Computed values

Mo7Al [Fm-3m] / EAM (force field) / average volume per atom 17.4 A^3/atom
Ge2CuS3 [P-3m1] / PET-OMAD-S (machine-learned potential) / average volume per atom 16.8 A^3/atom
Ag2TiWO6 [R3] / DFT-r2SCAN / average volume per atom 12.9 A^3/atom
CoSCl [C2/m] / r2SCAN+rVV10 / average volume per atom 17.5 A^3/atom
ZrO2 [P3121] / DFT-r2SCAN / average volume per atom 25.3 A^3/atom; vs observed: ZrO2 (P21/c): volume 11.74 Å³/atom (diffraction)
Al2Cu [P-3m1] / EAM (force field) / average volume per atom 15.2 A^3/atom; vs observed: Al2Cu (I4/mcm): volume 14.96 Å³/atom (diffraction)
VCoSi [Pnma], +1% biaxial strain in the (010) plane / MACE-MPA-0 (machine-learned potential) / average volume per atom 12.1 A^3/atom; vs observed: unstrained VCoSi (Pnma): volume 12.23 Å³/atom (293 K, diffraction)
C10H8N6 [P21] / PET-OMat-S+D3(BJ) (machine-learned potential) (remark: doubtful: it relaxed to a cell whose proportions differ from the given one's by over 8%) / average volume per atom 10.6 A^3/atom; vs observed: volume 9.85 Å³/atom (296 K, diffraction)
Ba4Sn3Ge9 [Cm] / DFT-r2SCAN / average volume per atom 26.7 A^3/atom
Ga3Al3N5P [Pmm2] / DFT-PBEsol / average volume per atom 12.2 A^3/atom
BaTiRuO6 [P-31m], under an applied pressure of 1.5 GPa / DFT-PBEsol / average volume per atom 14.2 A^3/atom
CdFeC2O6 [R-3], ferromagnetic (10-11) sheets with alternating magnetization / DFT-PBEsol / average volume per atom 10.4 A^3/atom
SrGaSiH [P3m1], +2.4% (10-10) biaxial strain / DFT-PBEsol / average volume per atom 18.9 A^3/atom; vs observed: unstrained SrGaSiH (P3m1): volume 19.00 Å³/atom (diffraction)
Lu2Cr2C3 [C2/m], -0.8% (100) biaxial strain / DFT-r2SCAN / average volume per atom 12.6 A^3/atom
CdAl2O4 [Imma], +1.5% (001) biaxial strain / DFT-r2SCAN / average volume per atom 10.7 A^3/atom
CoCu4In [F-43m], +1.6% biaxial strain in the (001) plane / SevenNet-0 (machine-learned potential) / average volume per atom 13.6 A^3/atom
La3BiSe2 [P-3m1] / PET-OMAD-S (machine-learned potential) / average volume per atom 30.0 A^3/atom
Y4Ir3Au [P4/mmm], +1% [100] uniaxial strain / MACE-MPA-0 (machine-learned potential) / average volume per atom 21.2 A^3/atom
RbAlSe2O8 [P-3m1], under an applied pressure of 4 GPa / SevenNet-l3i5 (machine-learned potential) / average volume per atom 14.9 A^3/atom
PbCd2ZnSe4 [P1], Cm order with 54% unlike pairs / DFT-r2SCAN / average volume per atom 27.8 A^3/atom
LaClAt2 [R3m] / r2SCAN+rVV10 / average volume per atom 39.4 A^3/atom
NiSiS2Se [C2/m] / rev-vdW-DF2 / average volume per atom 20.6 A^3/atom
ordered GeS0.25Te0.75 [R3m], +1% (0001) biaxial strain / SevenNet-0 (machine-learned potential) / average volume per atom 27.8 A^3/atom
Cu2Al3 [I4/mmm] / DFT-r2SCAN / average volume per atom 13.7 A^3/atom
ordered LiAlSe0.5Te1.5 [C2] / DFT-PBEsol / average volume per atom 27.7 A^3/atom
UNi4Zn [F-43m], +2.4% biaxial strain in the (001) plane / SevenNet-l3i5 (machine-learned potential) / average volume per atom 13.6 A^3/atom
Na2SnF6 [P-31m] / DFT-PBEsol / average volume per atom 13.8 A^3/atom
In6Al2P3As5 [R3m] / PET-OMat-S (machine-learned potential) / average volume per atom 26.8 A^3/atom
NaCu2VS4 [P-42m] / DFT-HSE06 / average volume per atom 25.4 A^3/atom
Ni2CuIn5 [Imm2], under an applied pressure of 16 GPa / DFT-r2SCAN / average volume per atom 16.6 A^3/atom
Ti4Cu3 [I4/mmm] / DFT-r2SCAN / average volume per atom 14.6 A^3/atom
ordered Hf0.25Zr0.75TiGe [Amm2], -1.2% (010) biaxial strain / DFT-r2SCAN / average volume per atom 17.7 A^3/atom